Calculated properties

At the r2SCAN level, tetragonal Ba6BiPb2 (I4mm, No. 107) shows a calculated bandgap of 0.00 eV.
At the r2SCAN level, orthorhombic BaBrO2Sb (Cmcm, No. 63) shows a ΔHf of -2.21 eV per atom.
According to r2SCAN, rhombohedral In2Li3 (R-3m, No. 166) has a phonon-limited resistivity at room temperature along the most conductive direction (r2SCAN) of 10.34 micro-ohm cm, a ratio of the largest to the smallest principal resistivity calculated with r2SCAN of 1.55, a phonon-limited resistivity at 77 K from the Ziman formula (r2SCAN) of 1.89 micro-ohm cm, a temperature coefficient of the phonon-limited resistivity at room temperature in r2SCAN of 0.371 % per K, a r2SCAN Drude scattering time τ at room temperature of 13.9 fs and a r2SCAN plasma frequency of 5.49 eV.
According to r2SCAN, rhombohedral K2O6Te2Zn (R-3m, No. 166) has a magnetic moment per atom of 0.00 μB/atom.
At the r2SCAN+rVV10 level, Bi2Te3-type In2Te3 (R-3m, No. 166) shows an atomic volume of 30.9 A^3/atom. Measurements on In2Te3 (F-43m) find a volume of 35.18 Å³/atom (diffraction).
According to RPBE, tetragonal Bi2Pd (compare: structure) has a V0 (RPBE) of 26.31 A^3/atom and a ΔEf (RPBE) of -0.196 eV per atom. In experiments on it, the volume is 24.46 Å³/atom (diffraction).
According to r2SCAN, trigonal Li3N4NaZr2 (P3m1, No. 156) has an atomic volume of 11.3 A^3/atom.
According to r2SCAN with independent particles and HSE06's gap, tetragonal Nb2O5 (P41212, No. 92) has an electronic contribution to the relative permittivity at the independent-particle level of 4.67, a νd of 22.6, a difference in optical absorption threshold between polarizations of 0.11 eV and an abs. coeff. (589 nm) of 0.00 per μm.